DFT results

* Au4Zn (R-3m, No. 166): PBE calculated energy band gap 0.00 eV
* Ba2NF (P-3m1, No. 164): GLLB-SC calculated energy band gap 3.60 eV
* Al2Se3 (R3), +2.25% biaxial strain in the (0001) plane, other dimensions held: PBE+D4 calculated energy band gap 0.83 eV [lab value: unstrained Al2Se3 (α): band gap 3.1 eV]
* roquesite (CuInS2), -3% equibiaxial strain in (100): PBEsol calculated energy band gap 0.00 eV [lab value: unstrained CuInS2 (chalcopyrite, I-42d): band gap 1.5 eV (298 K)]
* HfTaSiGe (Pmm2, No. 25), P = 16 GPa: r²SCAN calculated energy band gap 0.00 eV
* WMo3Se4Te4 (Imm2, No. 44), +2.25% equibiaxial strain in (010): HSE06 calculated energy band gap 0.95 eV
* orthorhombic GeS (Pnma), +2% biaxial strain in the (100) plane: GW (G0W0@PBE) calculated energy band gap 1.77 eV [lab value: unstrained GeS (Pnma): band gap 1.59 eV (single crystal, room-temperature absorption)]
* Hf3Ge3Si6N16 (P1, No. 1): r²SCAN calculated energy band gap 3.45 eV
* ZrSF2 (P4/mmm, No. 123): r2SCAN+SOC calculated energy band gap 1.51 eV
* MoSiC2 (P3m1, No. 156), -1.5% [0001] uniaxial strain: LDA calculated energy band gap 0.00 eV
* Hf2VWSi4 (Pmmm): rev-vdW-DF2 calculated energy band gap 0.00 eV
* InAlN2 (P3m1, No. 156): GW (G0W0@PBE) calculated energy band gap 1.91 eV [lab value: Al0.5In0.5N (alloy, wurtzite, P63mc): optical gap 2.56 eV (film, sputtered on sapphire, degenerate n-type 10^20-10^21 cm-3, Burstein-Moss shifted)]
* Rb3Cl2I (P-6m2, No. 187): WC calculated energy band gap 3.60 eV
* In3GaP4 (P-43m, No. 215), -2% [110] uniaxial strain: PBE0@PBE calculated energy band gap 1.88 eV [lab value: In0.75Ga0.25P (P63mc): band gap 1.6 eV (nanostructure, 10 K, photoluminescence assigned to band-to-band emission)]
* wurtzite AlP (P63mc), +3% uniaxial strain along [11-20]: GW (G0W0@PBE) calculated energy band gap 2.32 eV [lab value: unstrained AlP (F-43m): band gap 2.45 eV (300 K)]
* ZrTeSe4 (Cmmm, No. 65), P = 1.5 GPa: PBE calculated energy band gap 0.00 eV